* In5AlAs6 [P3m1]: DFT-r2SCAN V/N 27.5 Å^3/atom
* Ra2LaBiO6 [R-3]: PET-MAD-S 1.6 (machine-learned potential) V/N 17.7 Å^3/atom
* V5Mo [P-3m1], -1.2% biaxial strain in the (0001) plane: DFT-HSE06 (remark: without LO-TO splitting) highest-frequency Γ mode without LO–TO splitting 299 cm⁻¹
* PtNi5Sn2 [I4/mmm]: DFT-r2SCAN formation energy from the elements -0.18 eV atom⁻¹
* hexagonal LiZnSb: DFT-PBEsol V/N 19.8 Å^3/atom
* K2SrIn [P4/mmm]: PET-OMat-S (machine-learned potential) Hill shear modulus 4.09 GPa, E_VRH 10.48 GPa, elastic stiffness c11 14.21 GPa, elastic stiffness c12 3.14 GPa, elastic stiffness c13 6.59 GPa, elastic stiffness c33 10.34 GPa
* tetragonal SrRuO3 [I4/mcm], +2% uniaxial strain along [001]: mBEEF near-Fermi-level density of states (DOS, window half-width ≈ 0.2 eV) 0.245 states/eV per atom, DOS spin polarization near EF -95.55 %, max. atomic spin moment ms 1.408 μB, strain-induced change in total energy 3.093 meV/atom, stress along the uniaxial loading direction (positive for tension) 4.190 GPa; vs measured: unstrained SrRuO3 (Pnma): ordered moment = 1.4 μB (for Ru, neutron powder diffraction)
* Tl2Au2Se3S [Amm2], +1.2% uniaxial strain along [010]: DFT-r2SCAN V/N 27.3 Å^3/atom
* CaN6 [P21/m]: vdW-DF V/N 14.2 Å^3/atom
* AgSc2AsSe2 [I-4m2]: DFT (LDA) elastic stiffness c13 57.54 GPa, elastic stiffness c33 59.62 GPa, elastic stiffness c44 6.36 GPa, Hill-averaged Poisson ratio 0.451, longitudinal wave speed cL in a polycrystal 3.898 km/s, transverse acoustic velocity vT in polycrystalline form 1.170 km/s
* MgLu2HfO6 [R-3]: DFT-HSE06 (remark: doubtful: two programs disagree under PBEsol) computed band-gap energy 6.00 eV
* V2Cr3 [I4/mmm], +1% biaxial strain in the (110) plane: DFT-r2SCAN near-Fermi-level density of states (DOS, window half-width ≈ 0.2 eV) 0.653 states/eV per atom, strain-induced change in total energy 2.497 meV/atom, average in-plane stress (σxx + σyy)/2 (tensile > 0) 3.179 GPa
* Hg5S2SeTe2 [R3m]: PET-OMat-S (machine-learned potential) formation energy from the elements -0.12 eV atom⁻¹
* Be2CdZnS4 [P3m1]: GAM computed band-gap energy 2.32 eV
* Ag3Au3O4 [R-3m]: DFT-r2SCAN formation energy from the elements -0.04 eV atom⁻¹
* RuNi2Ge3 [P4/mmm]: DFT-r2SCAN V/N 13.0 Å^3/atom